Simulation summary

| formula | symmetry | case | experiment | theory | remark | computed band gap [eV] |
|---|---|---|---|---|---|---|
| BaSeS₃ | P2₁/m, monoclinic | - | - | r2SCAN+D3(BJ) | - | 1.22 |
| anticotunnite Na₂S | - | - | - | PBE+D4 | - | 2.25 |
| Si | - | (111) slab, H-terminated 15.7 Å slab | bulk Si (diamond cubic, Fd-3m): band gap = 1.12 eV (300 K, absorptance spectroscopy with Tauc analysis) | HSE06@PBE | - | 1.50 |
| FePt₄Co₂Ni | P4̄m2, tetragonal | - | - | WC | - | 0.00 |
| Mo4GaSe8 | F-43m | - | - | GGA-PBEsol | - | 0.00 |
| Ag₃Al | Pmmn, orthorhombic | (100) slab, 9.2 Å slab | - | r2SCAN+rVV10 | - | 0.00 |
| Nb₂AsP | Imm2, orthorhombic | (010) slab, 3.4 Å slab | - | GGA-PBE | doubtful: the gap is so narrow that the bands may be crossed or inverted | 0.08 |
| AlB3N4 | P-43m | - | - | revPBE | - | 3.70 |
| Ru₂Al₃ | - | (001) film, with a thickness of about 7 Å | - | PW91 | - | 0.00 |
| Zn₂SiGeN₄ | Pc, monoclinic | - | - | GGA-PBE | - | 2.48 |
| LiHg₃ | - | (0001) film, with a thickness of about 7 Å | - | WC | - | 0.00 |
| PdCuGe₄ | R3̄m, rhombohedral | - | - | GGA-PBE | - | 0.00 |